At the DFT-LDA level, YCuS2O8 (No. 38) shows a calculated band gap of 2.1 eV.

At the HSE06@PBE level, Ga4TeSe2S (No. 8) shows a calculated band gap of 0.9 eV.

According to r2SCANh, ordered Sn0.5Si0.5O2 (No. 65) (-1% biaxial strain in the (001) plane) has a calculated band gap of 4.0 eV.

According to DFT (r2SCAN), K4ZnP2 (No. 20) (+3% biaxial strain in the (001) plane) has a calculated band gap of 1.5 eV.

At the PBE+D3(BJ) level, a sheet of CdBr2 shows a calculated band gap of 3.5 eV.

At the PBE0@PBE level, ordered W0.5Mo0.5Se2 (No. 164) (+4.5% biaxial strain in the (0001) plane, other dimensions held) shows a calculated band gap of 1.6 eV. Measurements on W0.5Mo0.5Se2 (monolayer, P63/mmc) find an optical gap of 1.57 eV (monolayer, 300 K, photoluminescence).

At the DFT (PBE) level, ZrNb7N8 (No. 12) shows a calculated band gap of 0.0 eV.

At the DFT (PBEsol) level, ordered Ta0.5Nb0.5Ru (No. 123) (+0.8% biaxial strain in the (001) plane) shows a calculated band gap of 0.0 eV.

At the PBE0@PBE level, Cd3ZnSSe3 (No. 6) (+2.4% biaxial strain in the (001) plane, other dimensions held) shows a calculated band gap of 2.0 eV.

According to DFT (PBE), PbCd5Se6 (No. 156) (+2.4% biaxial strain in the (0001) plane) has a calculated band gap of 0.6 eV.

At the PBE0@PBE level, alpha-cadmium(II) sulfate (No. 31) (+3% biaxial strain in the (001) plane, other dimensions held) shows a calculated band gap of 5.4 eV.

At the DFT (PBE) level, Ta2CN (No. 156) (-3% biaxial strain in the (0001) plane, other dimensions held) shows a calculated band gap of 0.0 eV.

According to DFT (PBEsol), B1 indium(III) nitride (remark: doubtful: so small a gap may close between the k-points) has a calculated band gap of 0.1 eV. Measurements on InN (phase not stated) find a band gap of 0.7 eV (approximate, revised value).

According to GLLB-SC, lithium fluoride (LiF) (No. 225) has a calculated band gap of 15.2 eV. When it is measured, the band gap is 13.7 eV (rock salt, mostly low-temperature values).

According to r2SCAN+rVV10, NiCu2 (No. 225) has a calculated band gap of 0.0 eV.

According to LAK, CrB-type yttrium monosilicide has a calculated band gap of 0.0 eV. When it is measured, the band gap is 0 eV (metallic, no gap).

At the vdW-DF-cx level, MnPtTe2 (No. 51) shows a calculated band gap of 0.0 eV.

At the HSE06@PBE level, ordered GeS0.2Te0.8 (No. 8) (+2.4% biaxial strain in the (001) plane) shows a calculated band gap of 0.6 eV.

At the WC level, SnGe2Si3N8 (No. 12) (+3.6% uniaxial strain along [100]) shows a calculated band gap of 0.9 eV.

At the GLLB-SC level, vacancy-ordered double perovskite cesium hexachlorostannate(IV) (-1.2% biaxial strain in the (001) plane) shows a calculated band gap of 5.0 eV. Experimentally, unstrained Cs2SnCl6 (cubic vacancy-ordered perovskite, Fm-3m) has an optical gap of 4.4 eV (powder, optical absorption).

According to PBE+D3(BJ), MoCrO3S3 (Pm) (at 3 GPa) has a calculated band gap of 0.0 eV.

At the RPBE level, Cs2TaBiS6 (No. 225) (on the lattice of Cs2TaNbS6) shows a calculated band gap of 0.0 eV.

According to HSE06@PBE, BaCaHf2O6 (No. 121) has a calculated band gap of 5.9 eV.

At the PBEsol+D3(BJ) level, antimony(III) sulfide (Sb2S3) (No. 166) (+1.5% biaxial strain in the (0001) plane, other dimensions held) shows a calculated band gap of 0.2 eV. As measured, unstrained Sb2S3 (orthorhombic layered stibnite, Pnma) has a band gap of 1.73 eV (single crystal, UV-visible absorption).